First-principles data

According to MACE-MPA-0 (machine-learned potential), Co7Ni5 [Pmm2, orthorhombic] (+1% uniaxial deformation along [001]) has an energy relative to the unstrained structure of 0.689 meV per atom and a longitudinal stress in uniaxial tension (+) or compression (−) of 2.041 GPa.
At the MACE-MPA-0 (machine-learned potential) level, VNiGe [P4/nmm, tetragonal] shows a Hill shear modulus of 38.60 GPa, an E_Hill of 107.3 GPa, an elastic constant C11 of 194.3 GPa, an elastic constant C12 of 141.1 GPa, an elastic constant C13 of 140.9 GPa and an elastic constant C33 of 231.6 GPa.
According to LDA, lead metasilicate [Pm-3m, cubic] has a hole effective mass (harmonic mean over directions) of 0.439 m_0.
At the HSE06 level, Cd4MgS5 [I-4m2, tetragonal] shows a calculated E_g of 2.53 eV.
According to PBEsol, Sc2AsSbO8 [Cmmm, orthorhombic] has a volume of 11.2 Å³ per atom.
At the PBEsol level, In2Pb [Fm-3m, cubic] shows an average v_F of 7.733 10⁵ m/s, an elastic constant C11 of 37.85 GPa, an elastic constant C12 of 38.05 GPa and an elastic constant C44 of 1.28 GPa.
According to r2SCAN, BaSrMnZn2As2O2 [I4mm, tetragonal] (under biaxial strain of +1% in the (001) plane, other dimensions fixed) has a mean nearest-neighbour (NN) spacing of 2.450 angstrom, a minimum first-shell distance around Sr of 2.634 angstrom and a distance from Sr to its farthest first-shell neighbor of 2.634 angstrom.
According to PBEsol+DMFT, Ti2TaAl3 [Cmmm] (-3.6% uniaxial strain along [100], other dimensions held) has a largest screened d-shell local moment in the paramagnetic phase of 0.210 Bohr magnetons, a maximum instantaneous local moment of a d shell of 1.633 Bohr magnetons and a quasiparticle mass enhancement of 1.161.
At the r2SCAN level, SrZnSn2 [Cmcm, orthorhombic] shows a DOS within ~0.2 eV of E_F of 0.255 states/eV per atom.
At the rSCAN level, SrY2S3 [P-3m1, trigonal] (initial space group P-3m1, form 1) shows a DOS within ~0.4 eV of E_F of 0.345 states/eV per atom.
At the N12 level, Ca2BiInS5 [Cmc2_1, orthorhombic] (2 GPa) shows a CBM effective mass of 0.31 m_0.
According to PET-MAD-S 1.6 (machine-learned potential), PbZr5C3Ge3 [P3m1, trigonal] has a lowest zone-center optical phonon frequency (negative if imaginary) of -28.40 cm-1.
According to r2SCAN, LuAlH4F2 [I4/mmm, tetragonal] has a heat of formation of -1.48 eV atom⁻¹.
At the r2SCAN level, MgNi2Al [P6_3/mmc, hexagonal] shows a bulk modulus B of 102 GPa.
At the SCAN level, TiNiCo2 [P4/mmm, tetragonal] (2.5 GPa) (remark: doubtful) shows a magnetization M of 0.47 μB/atom.
At the r2SCAN level, zinc orthotitanate [P4_322, tetragonal] (+0.75% equibiaxial strain in (001)) (remark: doubtful) shows a hole effective mass (harmonic mean over directions) of 1.695 m_0.
At the r2SCAN level, Mg3Ag2P2S [P4/mmm, tetragonal] (16 GPa) shows a length of lattice vector a of 3.694 angstrom, a cell parameter along the c axis of 9.109 angstrom, a density ρ of 5.113 g/cc, a mean nearest-neighbour (NN) spacing of 2.506 angstrom, a minimum first-shell distance around Ag of 2.612 angstrom and a distance from Ag to its farthest first-shell neighbor of 2.880 angstrom.
At the LDA level, C3BrN [P2_1/m, monoclinic] (3 GPa) shows a hole effective mass (harmonic mean over directions) of 1.233 m_0.
According to PBEsol, chalcopyrite CuBS2 (-1.6% equibiaxial strain in (100)) has a CBM effective mass of 0.43 m_0.
At the LDA level, PoCl2 [P4/mmm, tetragonal] (initial space group P4/mmm) shows a volume of 27.2 Å³ per atom. Measurements on PoCl2 (Pmmm) find a volume of 23.77 Å³/atom (diffraction).
At the r2SCAN+rVV10 level, Co2PdSiO4 [Fmm2, orthorhombic] shows a maximum local spin moment of 2.540 Bohr magnetons.
According to r2SCAN+rVV10, RaSrCaFeO6 [F-43m] has a magnetization M of 0.40 μB/atom.
According to PET-MAD-S 1.6+D3(BJ) (machine-learned potential), CaAgTeI [R-3m] has a volume of 31.9 Å³ per atom.
According to PBEsol+SOC, CoPtNi2 [P4/mmm, tetragonal] has a magnetization M of 0.87 μB/atom.
According to HSEsol, rubidium azide [R-3m, rhombohedral] has a calculated E_g (direct) of 5.567 eV.
At the PBEsol level, MnFeCo20Pt2 [Amm2, orthorhombic] shows a density ρ of 10.61 g/cc, a mean nearest-neighbour (NN) spacing of 2.434 angstrom, a length of lattice vector a of 12.12 angstrom, a unit-cell parameter b of 5.047 angstrom, a cell parameter along the c axis of 8.594 angstrom and an average distance from the Pt site to its 12 nearest neighbors of 2.532 angstrom.
According to MACE-MPA-0 (machine-learned potential), FeNi8Ag2 [C2/m, monoclinic] has a Hill shear modulus of 64.04 GPa, an E_Hill of 170.0 GPa, a ν_VRH of 0.327, a v_L (polycrystal) of 5.230 km/s, a transverse sound velocity v_t of the polycrystalline aggregate of 2.652 km/s and a Debye temperature from elastic constants of 383.5 K.
At the PBEsol level, Li2SnSTe2 [P3m1] (remark: without LO-TO splitting) shows an ω_max(Γ) of 283 cm-1.
According to LDA+U, Cs2Li4WO6 [P-3m1, trigonal] has a hole effective mass (harmonic mean over directions) of 2.088 m_0.
At the BLYP level, VRe [P2_1/m, monoclinic] (+4.5% [010]/[100] shear strain) shows a calculated E_g of 0.00 eV.
According to PBEsol, MnFe2Pb3 [Cmmm, orthorhombic] has a heat of formation of 0.33 eV atom⁻¹.
According to r2SCAN, Ba3Ti2O7 [Imm2, orthorhombic] (-1% equibiaxial strain in (010)) has a CBM effective mass of 0.74 m_0.